HSE06 predicts that NaInSn₂ in P2₁2₁2₁ has a calculated electronic band gap of 0.50 eV.

r2SCAN gives Nb3Al2 in P4/mbm a calculated electronic band gap of 0.00 eV.

Experimentally, ZrO2 (phase not stated) has a band gap of 5.8 eV (indirect). an optimally tuned hybrid with spin-orbit coupling gives orthorhombic-I ZrO₂ a calculated electronic band gap of 5.90 eV.

HSE06 gives CaSc₂Te₄ in C2/m a calculated electronic band gap of 1.35 eV.

HSE06 gives PaCF in R3̄m a calculated electronic band gap of 1.39 eV.

Experiment gives Ba2WO5 (Pnma) a band gap of 3.9 eV (powder, UV-vis diffuse reflectance). HSE06 predicts that Ba2WO5 in Pnma has a calculated electronic band gap of 4.36 eV.

r²SCAN+rVV10 gives CaGeTe₂ in Pm a calculated electronic band gap of 1.09 eV.

As measured, HfGeTe4 (Cmc21) has a band gap of 0.6 eV (UV-vis-NIR absorption). HSE06 gives HfGeTe4 in Cmc21 a calculated electronic band gap of 0.68 eV.